Calculated properties

Experiment gives AlTaO4 (C2/m) a volume of 11.73 Å³/atom (diffraction).
Q: What does MACE-MPA-0+D3(BJ) (machine-learned potential) give for AlTaO$_4$ (No. 13)?
A: The volume per atom is 10.2 A^3/atom.

Task: estimate the PBE result for PdSi(001) (No. 198) (4.9 Å film).
Answer: density of electronic states g(E) within roughly 0.2 eV on either side of the Fermi level 0.292 states/eV per atom